Simulation summary

r2SCANh predicts that Ge2PbSe3 in Immm has a calculated smallest direct gap of 0.511 eV.
DFT-PBE predicts that silver metavanadate in Fd-3m has a calculated smallest direct gap of 1.042 eV.
DFT-PBE gives As2BaCoFe in I-4m2 (-1% equibiaxial strain in (001)) a calculated band gap of 0.0 eV.
CHGNet 0.3.0 (machine-learned potential) predicts that a sheet of BiSb2ScTe6 (ε_biax = +1.5% in plane) has an energy relative to the unstrained cell of 0.987 meV/atom and a mean in-plane stress, positive in tension of 0.308 N/m.
DFT-PBEsol predicts that ordered Sn0.4Ge0.6Se in C2/m (-2% equibiaxial strain in (001)) has a lattice constant a of 13.19 Å, a lattice constant b of 3.953 Å, a lattice constant c of 10.04 Å, a density of 6.208 g/cm³, a mean distance to the nearest neighbour of 2.779 Å and a shortest distance from Sn to its first shell of neighbours of 2.865 Å.
DFT-PBEsol gives CoFe2Ni2 in I4mm (remark: doubtful) a net moment of 1.5 μB per atom.
optB88-vdW predicts that SnGe in F-43m has a shear modulus (Hill average) of 27.16 GPa, a Young's modulus (Hill average) of 67.94 GPa, an elastic constant C11 of 70.94 GPa, an elastic constant C12 of 32.67 GPa and an elastic constant C44 of 34.35 GPa.
DFT-PBEsol predicts that Pb2SeSnTe2 in Imm2 (+0.8% equibiaxial strain in (010)) has an energy relative to the unstrained cell of 1.482 meV/atom and a mean in-plane stress, positive in tension of 0.924 GPa.
DFT-PBEsol gives Co3O4Sn in P3m1 a net moment of 1.0 μB per atom.
DFT-PBE gives Co3GaNbTa in P-6m2 (under uniaxial strain of -0.8% in the [0001] direction) a volume of 13 Å³ per atom.
PET-MAD-S 1.6 (machine-learned potential) predicts that ω-Zr in P6/mmm has a volume of 23 Å³ per atom. When Zr (Im-3m) is measured, the volume is 23.72 Å³/atom (diffraction).
DFT-PBE predicts that NaCl in P63/mmc has a density of 1.737 g/cm³, a mean distance to the nearest neighbour of 2.758 Å, a lattice constant a of 4.778 Å, a lattice constant c of 5.654 Å and a mean distance from the Na site to its 4 nearest neighbours of 2.775 Å. When NaCl (halite, Fm-3m) is measured, the density is 2.16 g/cm³ (298 K).
GFN1-xTB (tight binding) gives 2H-silicon carbide a calculated band gap of 2.7 eV. Experimentally, SiC (P63mc) has a band gap of 3.2 eV (2H).
DFT-PBE gives CaFeO6PbTa in F-43m (at a pressure of 3 GPa) a density of states within about 0.2 eV of the Fermi level of 0.409 states/eV per atom, a spin polarisation near the Fermi level of -100 % and a largest spin moment on one atom of 0.841 μB.
PET-OMAD-S (machine-learned potential) predicts that CaGaGeH in P3m1 has a lowest optical phonon at the zone centre (negative if imaginary) of 143.3 cm⁻¹.
PET-OMat-S (machine-learned potential) gives MoN2Ti in P3m1 an elastic constant C44 of 2.29 GPa and a Poisson's ratio (Hill average) of 0.460.